Simulation summary

crystal & symmetry & case & observed & functional & remark & result \\
\hline
Hf2V3Co & R-3m & neutral Hf vacancy, 24-atom cell & - & DFT-r2SCAN & - & density of states N(E) averaged over approximately E$_{F}$ ± 0.4 eV 1.187 states/eV per atom \\
Ag5Sn2 & P-1 & - & - & DFT-PBEsol & - & density of states N(E) averaged over approximately E$_{F}$ ± 0.4 eV 0.305 states/eV per atom \\
tetragonal Ni$_{5}$Pt & P4/mmm & - & - & DFT-PBEsol & - & density of states N(E) averaged over approximately E$_{F}$ ± 0.2 eV 1.656 states/eV per atom; spin polarisation in the vicinity of the Fermi level -74.03 %; maximum local spin moment 0.702 μ_B \\
Ba2InO3Br & P4/nmm & (100) surface, 10.6 Å film & - & DFT-PBEsol & - & surface energy γ 0.68 J m⁻² \\
monoclinic Ga$_{2}$CuSc$_{2}$ & C2/m & - & - & HISS & - & calculated electronic band gap 0.00 eV \\
orthorhombic Al$_{6}$Fe & Cmcm & Sc$_{Al}$ defect (site 2 of 3), 1-in-24 replacement & - & DFT-r2SCAN & - & substitution energy E$_{sub}$ -0.50 eV \\
trigonal Hf$_{2}$Sc$_{7}$ & P$\bar{3}$1m & neutral H$_{i}$ defect, supercell of 27 atoms & - & r²SCAN+SOC & - & density of states N(E) averaged over approximately E$_{F}$ ± 0.4 eV 1.419 states/eV per atom \\
Be2CuGaSe4 & I-42m & - & - & DFT-r2SCAN & - & G$_{Hill}$ 41.68 GPa; Young's modulus (Voigt–Reuss–Hill average) 105.8 GPa; elastic stiffness coefficient c$_{11}$ 112.9 GPa; elastic stiffness coefficient c$_{12}$ 55.97 GPa; elastic stiffness coefficient c$_{13}$ 58.07 GPa; elastic stiffness coefficient c$_{33}$ 116.5 GPa \\
monoclinic RbIBr$_{2}$ & C2/m & - & - & DFT-PBEsol & doubtful & reciprocal of the direction-averaged inverse hole effective mass 1.223 mₑ \\
tetragonal Al$_{2}$CuAsSe$_{2}$(100) slab & I$\bar{4}$m2 & slab thickness = 5.9 Å & - & DFT-r2SCAN & - & surface energy γ 0.70 J m⁻² \\
chalcostibite CuSbS$_{2}$ & - & Ru$_{Cu}$ defect, 1-in-8 replacement & - & DFT-r2SCAN & - & substitution energy E$_{sub}$ 1.90 eV \\
Na2PbI4 & Cmmm & Sb substituting for Pb, 1 in 4 & - & DFT-HSE06 & - & calculated max. energy gap near E$_{F}$ 2.102 eV; calculated electronic gap between occupied and empty levels 0.024 eV; net spin magnetisation per cell 1 μ_B; maximum local spin moment 0.559 μ_B \\
cubic Co$_{8}$FeS$_{8}$ & Fm$\bar{3}$m & neutral V$_{Co}$ defect, vs. pure elements, 34 atoms/cell & - & DFT-HSE06 & doubtful: it includes the strain energy of another functional's geometry & E$_{f}$ 0.19 eV \\
orthorhombic Pd$_{3}$Ta(100) slab & Pmmn & slab thickness = 6.8 Å & - & DFT-HSE06 & - & calculated electronic band gap 0.00 eV \\
orthorhombic Al$_{2}$GaPSb$_{2}$ & Imm2 & - & - & DFT-r2SCAN & - & average electron effective mass 0.20 mₑ \\
IrNiCu2 & P4mm & (110) surface, 7.4 Å film & - & DFT-PBEsol & - & density of states N(E) averaged over approximately E$_{F}$ ± 0.2 eV 1.081 states/eV per atom \\
rhombohedral Cu$_{3}$Ni$_{3}$Co & R3m & - & - & GAM & - & magnetic moment per atom 0.51 μB per atom \\
hexagonal CdPdLa(10$\bar{1}$0) slab & P$\bar{6}$2m & slab thickness = 6.6 Å & - & DFT-HSE06 & - & workfunction 2.87 eV \\
monoclinic Hg$_{2}$SnZnPb$_{4}$Te$_{8}$ & C2/m & - & - & vdW-DF2 & doubtful: it includes the strain energy of another functional's geometry & E$_{f}$ -0.17 eV atom⁻¹ \\
monoclinic ordered Cs$_{1.5}$Rb$_{0.5}$LiSb & Pm & - & - & DFT-HSE06 & doubtful: it includes the strain energy of another functional's geometry & enthalpy of mixing ΔH$_{mix}$ from the Cmcm end members Cs$_{2}$LiSb and Rb$_{2}$LiSb 2.275 meV atom⁻¹ \\
hexagonal Ga$_{2}$Zr$_{6}$P & P$\bar{6}$2m & - & - & DFT-HSE06 & - & E$_{f}$ -0.80 eV atom⁻¹ \\
MgB7 & Imma & Ga substituting for B (site 5 of 5), 1 in 56 & undoped MgB7 (Imma): band gap = 1.9 eV (single crystal, UV-vis spectroscopy) & DFT-HSE06 & - & calculated max. energy gap near E$_{F}$ 1.881 eV; calculated electronic gap between occupied and empty levels 1.881 eV \\
orthorhombic Hg$_{2}$AgBS$_{4}$ & Pmn2$_{1}$ & Au$_{Hg}$ defect, 1-in-8 replacement & - & r²SCAN+D4 & - & substitution energy E$_{sub}$ 0.95 eV \\
rhombohedral Ga$_{2}$Fe$_{3}$(10$\bar{1}$1) slab & R$\bar{3}$m & slab thickness = 10.1 Å & - & HSE12 & doubtful & workfunction 4.32 eV \\